First-principles data

We ran PBEsol on a neutral Ti vacancy in Ti<sub>2</sub>SiN (space group P6<sub>3</sub>/mmc) (32-atom cell, from the pure elements) and found that its energy of formation is 3.38 eV.
When Cu incorporated on the Pt sublattice (14-fold site) in Pt<sub>3</sub>NiAl<sub>4</sub> (space group P4/mmm) (1 in 12) is calculated with GAM, the density of states within about 0.4 eV of the Fermi energy is 0.362 states/eV per atom.
We ran r²SCAN+D3(BJ) on neutral antisite Si on the Ge sublattice in SrRhGe<sub>2</sub>Si (space group I4mm) (25-atom cell) and found that its density of states within about 0.4 eV of the Fermi energy is 0.359 states/eV per atom.
We ran SOGGA11 on Se incorporated on the P sublattice (site 1 of 4) in Ga<sub>5</sub>AlP<sub>6</sub> (space group Pmm2) (1 in 12) and found that its substitution energy is 0.73 eV.
We ran PBEsol on the (100) surface of Pb4SnSe2Te3 (space group I4mm) (4.4 Å film) and found that its surface energy per unit area is 0.25 J/m².
When Hg<sub>2</sub>Zn<sub>3</sub>S<sub>4</sub>Se (space group I-4m2) is calculated with HSE06, the calculated lowest direct band-gap energy E<sub>dir</sub> is 1.631 eV.
When rock-salt strontium polonide is calculated with MS2, the average volume per atom is 39.8 Å3/atom. Experimentally, it has a volume of 39.23 Å³/atom (diffraction).
When Ru incorporated on the Fe sublattice in Ba<sub>3</sub>MgFe<sub>2</sub>O<sub>9</sub> (space group P-3m1) (1 in 6) is calculated with HISS, the calculated maximum bandgap in the neighbourhood of the Fermi energy is 1.580 eV, the calculated energy of the lowest unoccupied state relative to the highest occupied state is 1.580 eV, the cell spin magnetic moment is 0.000 Bohr magnetons and the largest single-site spin moment (m<sub>max</sub>) is 2.940 Bohr magnetons.
When Si2OSe3 (space group C2/m) is calculated with r2SCAN, the hole eff. mass (directional harmonic avg.) is 1.852 m_e.
When Pd incorporated on the Ag sublattice (13-fold site) in Ag<sub>4</sub>CuIn (space group P4/mmm) (1 in 16) is calculated with PBEsol, the substitution energy is -0.38 eV.
When Ca incorporated on the Ba sublattice in Ba<sub>2</sub>Au<sub>3</sub>AgGa<sub>4</sub> (space group C222) (1 in 6) is calculated with HSE06, the density of states within about 0.4 eV of the Fermi energy is 0.436 states/eV per atom.
We ran HSE06 on a (11-20) slab of LiCrSe<sub>2</sub> (space group R-3m) (14.6 Å film) and found that its IP is 5.42 eV.
We ran HSE06 on La substituting for Sc in Sc2AsS (space group R-3m) (1 in 14) and found that its substitution energy is 0.14 eV.
We ran HSE06 on a neutral As-on-S antisite (next to 2 As and 1 In) in a sheet of InAsS3 (20-atom cell) (remark: doubtful) and found that its work function Φ is 6.01 eV.
When a (10-10) slab of Nb<sub>5</sub>Mo<sub>4</sub> (space group P-3m1) (7.8 Å film) is calculated with HSE06, the density of states within about 0.2 eV of the Fermi energy is 0.696 states/eV per atom.
When Ta<sub>4</sub>Te<sub>5</sub>Se (space group Pm) is calculated with SOGGA, the density of states within about 0.4 eV of the Fermi energy is 0.426 states/eV per atom.
When a (110) slab of ZrAuZn<sub>2</sub> (space group Fm-3m) (9.0 Å film) is calculated with optB88-vdW (remark: doubtful: it includes the strain energy of another functional's geometry), the surface energy per unit area is 1.05 J/m².
We ran HSE06 on a (001) slab of CaIrGaAl (space group C2/m) (14.2 Å film) and found that its calculated energy gap is 0.00 eV.
We ran evGW0@r²SCAN on wolframite-type indium vanadate (space group P2/c) and found that its calculated maximum bandgap in the neighbourhood of the Fermi energy is 3.401 eV and its calculated energy of the lowest unoccupied state relative to the highest occupied state is 3.401 eV.
When neutral Al on the In site in InGaAl4Sb6 (space group Pm, No. 6) (48-atom supercell, referenced to the pure elements) is calculated with r2SCAN, the energy of formation is -0.14 eV.
We ran HSE06 on a (100) slab of ScPdAuAg (space group I-4m2) (4.0 Å film) and found that its work function Φ is 4.36 eV.
We ran optB88-vdW on Ca<sub>2</sub>RhIn<sub>3</sub> (space group R-3m) and found that its density of states within about 0.4 eV of the Fermi energy is 0.549 states/eV per atom.
When the (11-20) surface of Pt3Ag (space group R-3m) (8.3 Å film) is calculated with HISS, the work function Φ is 4.85 eV.
We ran LDA on Mg4NbSbAs6 (space group Cm) (remark: doubtful: it includes the strain energy of another functional's geometry) and found that its heat of formation is -0.19 eV atom⁻¹.